{"formula": "Ge2N2O", "sg": "Imm2, No. 44", "xc": "MACE-MPA-0+D3(BJ) (machine-learned potential)", "volume per atom [Å3/atom]": 13.7, "experiment": "Ge2N2O (Cmc21): volume = 13.68 Å³/atom (diffraction)"}
{"formula": "TaNiCo4", "sg": "F-43m", "xc": "r2SCAN+rVV10", "volume per atom [Å3/atom]": 11.8}
{"formula": "ilmenite-type ZnSnO3", "case": "(0001) plane strained biaxially by -1.5%", "xc": "DFT-PBEsol", "volume per atom [Å3/atom]": 11.2}
{"formula": "CaYPt2 intermetallic", "sg": "P4/mmm, No. 123", "case": "-1.5% [001] uniaxial strain", "xc": "PET-OMat-S (machine-learned potential)", "volume per atom [Å3/atom]": 21.5}
{"formula": "TiTaMo2 intermetallic", "sg": "Pmmm, No. 47", "xc": "DFT-r2SCAN", "volume per atom [Å3/atom]": 16.3}
{"formula": "Si2MoVN4", "sg": "P3m1", "xc": "DFT-PBEsol", "volume per atom [Å3/atom]": 10.2}
{"formula": "RhSn2", "sg": "Fm-3m", "xc": "HISS", "volume per atom [Å3/atom]": 20.7, "experiment": "RhSn2 (I4/mcm): volume = 19.25 Å³/atom (diffraction)"}
{"formula": "Ru5Cu intermetallic", "sg": "P-6m2, No. 187", "xc": "OFR2", "volume per atom [Å3/atom]": 13.2}
{"formula": "calcium sulfide Ca6S5", "sg": "C2/m, No. 12", "xc": "MACE-MPA-0+D3(BJ) (machine-learned potential)", "volume per atom [Å3/atom]": 24.2}
{"formula": "kesterite Ag2ZnSiS4", "xc": "HISS", "volume per atom [Å3/atom]": 20.8}
{"formula": "ordered Si0.5Sn0.5", "sg": "P-6m2, No. 187", "xc": "DFT-r2SCAN", "volume per atom [Å3/atom]": 27.1}
{"formula": "Mg5CdZn2O8", "sg": "P4/mmm", "xc": "DFT-PBEsol", "volume per atom [Å3/atom]": 10.1}
{"formula": "ordered Zn0.5Cd0.5Te", "sg": "Cm, No. 8", "xc": "DFT-PBEsol", "volume per atom [Å3/atom]": 30.9}
{"formula": "barium carbide Ba2C", "sg": "P4/nmm, No. 129", "xc": "SevenNet-l3i5 (machine-learned potential)", "volume per atom [Å3/atom]": 47.9}
{"formula": "magnesium beryllium selenide MgBeSe2", "sg": "Cm, No. 8", "xc": "DFT-r2SCAN", "volume per atom [Å3/atom]": 21.4}
{"formula": "AlBNP", "sg": "P3m1", "case": "at 10 GPa", "xc": "DFT-r2SCAN", "volume per atom [Å3/atom]": 10.9}